Calculated properties

We ran r2SCAN on B_C (site 4 of 5) in GeC (space group No. 156) (1 out of 15) and found that its cell length a is 3.239 Å, its length of lattice vector c is 13.29 Å, its average of the 4 shortest interatomic distances from the doping site is 2.011 Å and its atomic volume change ΔΩ/Ω_0 is 1.165 %.
We ran r2SCAN on Ga substituting for B (4-fold site) in KB3H8 (space group Cmcm) (1 in 12) (remark: doubtful) and found that its cell length a is 7.508 Å and its average of the 2 shortest interatomic distances from the doping site is 1.541 Å.
We ran r2SCAN on Si3GeSn2 (space group No. 156) and found that its cell length a is 4.104 Å and its length of lattice vector c is 20.62 Å.
When W_Ti in Nb5Ti (space group No. 12) (1 out of 4) is calculated with r2SCAN, the cell length a is 4.642 Å, the b is 13.95 Å, the length of lattice vector c is 3.296 Å, the average of the 8 shortest interatomic distances from the doping site is 2.804 Å and the atomic volume change ΔΩ/Ω_0 is -0.343 %.
We ran r2SCAN on Ti2NiZn5 (space group I4/mmm) and found that its cell length a is 3.862 Å and its length of lattice vector c is 14.86 Å.
We ran r2SCAN on As_O (4-fold site) in KSbP2O8 (space group No. 148) (1 out of 32) and found that its cell length a is 4.821 Å, its length of lattice vector c is 26.48 Å, its mean dopant–nearest-neighbour distance is 2.168 Å and its atomic volume change ΔΩ/Ω_0 is 5.732 %.
We ran r2SCAN on Zr_Ti in PdTiSi (space group No. 62) (1 out of 8) and found that its cell length a is 6.381 Å, its b is 3.784 Å, its length of lattice vector c is 7.418 Å, its average of the 15 shortest interatomic distances from the doping site is 2.987 Å and its atomic volume change ΔΩ/Ω_0 is 1.528 %.
We ran PBEsol on PtCo2 (space group No. 164) and found that its cell length a is 2.613 Å and its length of lattice vector c is 6.224 Å.
When a (0001) slab of Pb3Ba (~14 Å thick) is calculated with PBEsol, the cell length a is 7.275 Å, the nearest-neighbor distance averaged over all atoms is 3.367 Å and the distance between the outermost atomic planes is 11.16 Å.
When Pd_Pt in PtBaSi3 (space group No. 107) (1 out of 5) is calculated with r2SCAN, the cell length a is 4.428 Å, the length of lattice vector c is 10.09 Å, the average of the 5 shortest interatomic distances from the doping site is 2.523 Å and the atomic volume change ΔΩ/Ω_0 is 0.256 %.
When K2MgCoH6 (space group P-3) is calculated with r2SCAN, the cell length a is 5.769 Å and the length of lattice vector c is 4.820 Å.
When Cl_At in AgCa2O6At (space group No. 146) (1 out of 4) is calculated with r2SCAN, the cell length a is 5.720 Å, the length of lattice vector c is 14.51 Å, the average of the 6 shortest interatomic distances from the doping site is 1.721 Å and the atomic volume change ΔΩ/Ω_0 is -4.384 %.
When F_O (next to 1 Hf and 2 Ti) in Ti2HfGeO8 (space group No. 71) (1 out of 32) is calculated with r2SCAN, the cell length a is 6.040 Å, the b is 6.468 Å, the length of lattice vector c is 6.589 Å, the average of the 3 shortest interatomic distances from the doping site is 2.141 Å and the atomic volume change ΔΩ/Ω_0 is 0.510 %.
When Co2Y2Mg3 (space group No. 10) is calculated with r2SCAN, the cell length a is 3.709 Å, the b is 3.889 Å, the length of lattice vector c is 10.61 Å, the density is 4.062 g/cm³, the nearest-neighbor distance averaged over all atoms is 2.731 Å and the avg. distance from Y to its 6 NNs is 2.861 Å.
When hP12-WB2 is calculated with r2SCAN, the cell length a is 3.012 Å and the length of lattice vector c is 13.95 Å. In experiments on it, a = 2.983, c = 13.879 Å (X-ray diffraction).
When Cd substituting for Ga in Nb2GaC MAX phase (space group P63/mmc) (1 in 8) is calculated with r2SCAN, the cell length a is 3.143 Å, the length of lattice vector c is 13.68 Å, the average of the 12 shortest interatomic distances from the doping site is 3.024 Å and the atomic volume change ΔΩ/Ω_0 is 1.201 %.